DFT-HSE06 run on Cd2SnSiP4 (I-4) finished: calculated least direct gap = 1.96 eV, calculated band gap with spin-orbit coupling = 1.95 eV, calculated least direct gap with spin-orbit coupling = 1.95 eV
DFT-HSE06 run on monoclinic Bi1 Hg1 O1 S1 (C2, no. 5) finished: calculated least direct gap = 2.53 eV, calculated band gap with spin-orbit coupling = 2.28 eV, calculated least direct gap with spin-orbit coupling = 2.46 eV
DFT-HSE06 run on SrUMoO6 (C2/c) finished: calculated least direct gap = 1.85 eV
DFT-HSE06 run on PbMnF6 (Fm-3m) finished: calculated least direct gap = 3.88 eV, calculated band gap with spin-orbit coupling = 3.75 eV
DFT-HSE06 run on monoclinic Au1 Hg1 I6 Rb2 (C2/m, no. 12) finished: calculated least direct gap = 0.79 eV, calculated band gap with spin-orbit coupling = 0.64 eV
DFT-HSE06 run on monoclinic C14H8N6O2 (P2_1/c, no. 14) finished: calculated least direct gap = 2.61 eV, calculated band gap with spin-orbit coupling = 2.49 eV
DFT-HSE06 run on orthorhombic K1 Nb1 O5 Sr2 (Immm, no. 71) finished: calculated least direct gap = 4.36 eV, calculated band gap with spin-orbit coupling = 4.29 eV
DFT-HSE06 run on trigonal Al1 Ca1 Np1 O6 (P-31c, no. 163) finished: calculated least direct gap = 2.86 eV, calculated band gap with spin-orbit coupling = 2.60 eV, calculated least direct gap with spin-orbit coupling = 2.60 eV
DFT-HSE06 run on FeSnF4 (P-1) finished: calculated least direct gap = 3.02 eV, calculated band gap with spin-orbit coupling = 3.00 eV
DFT-HSE06 run on triclinic Co1 H1 O5 P1 Zn1 (P-1, no. 2) finished: calculated least direct gap = 4.43 eV
DFT-HSE06 run on FrLiCdS2 (I-4m2) finished: calculated least direct gap = 3.00 eV, calculated band gap with spin-orbit coupling = 2.94 eV, calculated least direct gap with spin-orbit coupling = 2.94 eV
DFT-HSE06 run on tetragonal As1 In1 (P4_2/mnm, no. 136) finished: calculated least direct gap = 0.55 eV, calculated band gap with spin-orbit coupling = 0.43 eV, calculated least direct gap with spin-orbit coupling = 0.43 eV [measured: As1 In1 (zinc blende, F-43m): band gap 0.42 eV, band gap 0.36 eV]
DFT-HSE06 run on K3Co2H9 (P63/mmc) finished: calculated least direct gap = 3.90 eV, calculated band gap with spin-orbit coupling = 3.90 eV
DFT-r2SCAN run on RaCaSn (Pnma) finished: calculated least direct gap = 0.56 eV, calculated band gap with spin-orbit coupling = 0.50 eV
DFT-HSE06 run on triclinic Br1 I2 Li1 (P1, no. 1) finished: calculated least direct gap = 1.92 eV, calculated band gap with spin-orbit coupling = 1.84 eV, calculated least direct gap with spin-orbit coupling = 1.87 eV
DFT-HSE06 run on Ru2Ge3 (Pbcn) finished: calculated least direct gap = 0.87 eV, calculated band gap with spin-orbit coupling = 0.87 eV [measured: band gap 0.52 eV (low-temperature, thermal gap)]
DFT-HSE06 run on monoclinic O4 Pd1 Rb4 (C2/m, no. 12) finished: calculated least direct gap = 1.33 eV
DFT-HSE06 run on monoclinic Li5 O6 Os1 (C2/m, no. 12) finished: calculated least direct gap = 1.46 eV
DFT-HSE06 run on monoclinic F4 In2 Mg1 (C2/c, no. 15) finished: calculated least direct gap = 1.92 eV, calculated band gap with spin-orbit coupling = 1.79 eV
DFT-HSE06 run on rhombohedral In1 Ni2 O6 Sb1 (R3, no. 146) finished: calculated least direct gap = 3.00 eV, calculated band gap with spin-orbit coupling = 2.95 eV
DFT-r2SCAN run on NaTaSb2O8 (Cmmm) finished: calculated least direct gap = 2.39 eV, calculated band gap with spin-orbit coupling = 2.40 eV
DFT-HSE06 run on triclinic K1 Mn1 O8 S2 (P-1, no. 2) finished: calculated least direct gap = 3.01 eV
DFT-HSE06 run on monoclinic H1 I1 Na2 S1 (P2_1/m, no. 11) finished: calculated least direct gap = 4.53 eV, calculated band gap with spin-orbit coupling = 4.23 eV, calculated least direct gap with spin-orbit coupling = 4.23 eV
DFT-HSE06 run on cobaltarthurite (CoFe2(AsO4)2(OH)2·4H2O) finished: calculated least direct gap = 3.00 eV